Experimentally, ZrIrSn (P-62m) has a volume of 18.88 Å³/atom (diffraction). Calculations on ZrIrSn (P-62c) with DFT-PBEsol yield a volume of 18.8 A^3/atom.
Calculations on Mn3O4 (I41/amd) with r²SCAN+U (remark: with HSE06's ε∞) yield an ω_max(Γ) with LO-TO splitting of 705 cm⁻¹.
As measured, AuTeI (P21/c) has an optical gap of 0.9 eV (approximate value, spectral reflectance). With G0W0 from r²SCAN, we obtain for AuTeI (P21/c) (on the r2SCAN+rVV10 structure) a calculated band gap of 1.53 eV.
With r²SCAN+rVV10, harmonic, we obtain for tetragonal BiOBr (P4/nmm) an ω_max(Γ) with LO-TO splitting of 526 cm⁻¹.
As measured, CsBr (Pm-3m) has a zone-centre LO phonon of 112 cm⁻¹ (infrared reflectivity oscillator fit). With r²SCAN+rVV10, we obtain for CsCl-type CsBr (Pm-3m) an ω_max(Γ) with LO-TO splitting of 116 cm⁻¹ and a wavenumber of the LO mode at the zone centre of 116 cm⁻¹.
Measurements on NiSi (Pnma) find a volume of 12.09 Å³/atom (diffraction). Calculations on MnP-type NiSi (Pnma) with PET-OMat (a learned potential that was trained on PBE), at its own relaxed structure and not DFT's yield a volume of 12.1 A^3/atom.
Measurements on NaIn(TeO3)2 (Pbca) find a volume of 14.96 Å³/atom (298 K, diffraction). Calculations on NaIn(TeO3)2 (Pbca) with AM05 yield a volume of 15.1 A^3/atom.
With BEEF-vdW, we obtain for cubic Laves phase TaCo2 a spin moment at the Co site of 0.44 μB.